| Crystal | Symmetry | Case | Functional | Remark | Result | measured |
|---|---|---|---|---|---|---|
| Cu | Fm-3m | (110) surface, 7.5 Å film | r2SCAN+rVV10 | - | work function 4.6 eV | work function = 4.48 eV (fcc, single crystal, (110) face, photoemission) |
| niobium diarsenide (NbAs2) | I4/mmm | (110) face, slab thickness = 9.6 Å | DFT-r2SCAN | - | work function 4.3 eV | - |
| moly disulfide (MoS2) | - | V(S)^× in a sheet, with +1.5% equibiaxial in-plane strain applied to a 36-atom cell | HSE06@PBE | - | VBM depth below vacuum 6.0 eV | - |
| HfZr3 | P63/mmc | (0001) surface, 10.2 Å film | DFT-PBEsol | - | average nearest-neighbor distance 3.006 Å; separation of the film's two opposite outermost atomic planes 7.436 Å; minimum nearest-neighbour distance 3.004 Å | - |
| TiMoN | Imma | (100) surface, 4.1 Å film | DFT-PBEsol | - | work function 3.6 eV | - |
| GaAlO3 | Cm | - | DFT-r2SCAN | - | formation enthalpy -2.7 eV per atom | - |
| Pd6GeSi2 | P3 | Bi(Si) (site 1 of 2), on 1 of 6 sublattice sites | revPBE | doubtful: it includes the strain energy of another functional's geometry | substitutional energy 1.8 eV | - |
| TiVSi4 (titanium vanadium silicide) | F222 | - | PET-MAD-S 1.6 (machine-learned potential) | - | formation enthalpy -0.5 eV per atom | - |
| WMoSe2Te2 | P-6m2 | Nb substituting for W, 1 in 4 | rev-vdW-DF2 | - | length of lattice vector a 3.424 Å; c-axis length 13.52 Å; ⟨d⟩ from the doped site to its 6 NNs 2.603 Å; ΔV/V (per-atom volumes) -0.029 % | - |
| stannic sulfide (SnS2) | Fd-3m | (001) face, slab thickness = 10.5 Å | HSE06@PBE | - | calculated electronic band gap 1.8 eV | bulk SnS2 (2H): band gap = 2.18 eV |
| tellurium(VI) oxide (TeO3) | R-3c | (11-20) face, slab thickness = 7.6 Å | PBE+D4 | - | calculated electronic band gap 0.3 eV | bulk TeO3 (VF3-type rhombohedral (phase I, beta-TeO3), R-3c): band gap = 3.25 eV (powder) |
| CrTaSe4 (chromium tantalum selenide) | Pmn21 | 2D form, N = 2 layers | DFT-PBE | - | magnetic moment 0.5 μ_B/atom | - |
| low cristobalite (silicon(IV) oxide) | - | (001) face, slab thickness = 5.3 Å | DFT-r2SCAN | - | calculated electronic band gap 4.1 eV | bulk SiO2 (quartz, P3121): band gap = 9.0 eV (approximate) |
| Pb3S2Se | P-3m1 | (10-10) surface, 11.0 Å film | SevenNet-0 (machine-learned potential) | - | surface energy 0.3 J/m^2 | - |
| YScN2 (yttrium scandium nitride) | C2/m | - | DFT (LDA) | doubtful: it includes the strain energy of another functional's geometry | formation enthalpy -2.4 eV per atom | - |
| zinc-blende AlAs | F-43m | - | DFT-PBEsol | doubtful: it includes the strain energy of another functional's geometry | formation enthalpy -0.4 eV per atom | formation enthalpy = -27 kcal/mol |